DFT results

| Compound | Space group | System | Method | Remark | Result | measured |
|---|---|---|---|---|---|---|
| ordered Hf0.5Ti0.5S2 | P2/m | 2D slab, 2 layers | r²SCAN+D3(BJ) | - | ionization energy 6.38 eV | - |
| tetragonal LaVO4 | I41/amd | - | DFT-HSE06 | - | calculated energy gap 4.52 eV | LaVO4 (monoclinic monazite, P21/c): band gap = 3.5 eV (powder) |
| ilmenite NiO3Ti | - | - | DFT-PBE | - | bulk modulus K 180 GPa | - |
| Al2Ni(001) | Immm | 12.0 Å film | DFT-PBE | - | specific surface energy 1.59 J m⁻² | - |
| As5Nb3PTa3 | Cm | - | DFT-r2SCAN | - | mixing enthalpy with respect to Cm TaNbP2 and Cm TaNbAs2 4.618 meV atom⁻¹ | - |
| N6NbTa2V3 | P31m | - | vdW-DF-cx | - | N(E) within ~0.4 eV of EF 0.532 states/eV per atom | - |
| KAuCl4 | I4/mcm | - | DFT (LDA) | - | cell volume per atom 25.8 Å3/atom | KAuCl4 (P21/c): volume = 27.61 Å³/atom (diffraction) |
| cubic CdS | F-43m | - | DFT-r2SCAN | - | cell length a 5.883 Å; ρ 4.712 g/cm^3; avg. NN distance rNN 2.548 Å; separation of the closest pair of atoms 2.548 Å | a = 5.818 Å, density = 4.835 g/cm³ (sphalerite, 298 K, X-ray density) |
| ordered GaAs0.5P0.5 | P-4m2 | V_{Ga}^{×} (next to 4 P), 32-atom cell | DFT-r2SCAN | doubtful | total magnetization of the cell 0.182 Bohr magnetons; maximum spin magnetic moment on a single atom 0.017 Bohr magnetons | - |
| wurtzite AlSb(11-20) | - | 13.1 Å film | RPBE | - | calculated energy gap 1.10 eV | bulk AlSb (sphalerite, F-43m): band gap = 1.58 eV (300 K, indirect) |
| B2 AlNi | - | Pt_{Ni}, 1 in 16 | SevenNet-l3i5 (machine-learned potential) | - | ΔE_sub -0.40 eV | - |
| Ti2NP | R-3m | - | PET-OMAD-S (machine-learned potential) | - | ΔEf -1.48 eV atom⁻¹ | - |
| shandite-type Co3In2S2 | - | In_{Co}^{×}, 28-atom cell, from the pure elements | PET-OMat-S (machine-learned potential) | - | E_form 2.13 eV | - |
| ordered SrSe0.5S0.5 | P4/mmm | - | DFT-PBE | - | maximum zone-centre phonon frequency ω_max of the modelled cell 177.6 1/cm; mixing enthalpy with respect to Fm-3m SrS and Fm-3m SrSe 14.32 meV atom⁻¹ | - |
| As2Au2Co2Y | Pm | - | AM05 | doubtful | maximum spin magnetic moment on a single atom 0.023 Bohr magnetons | - |
| ordered Hf0.5Ti0.5O2(001) | P2_1 | 15.1 Å film | DFT-PBEsol | - | specific surface energy 2.58 J m⁻² | - |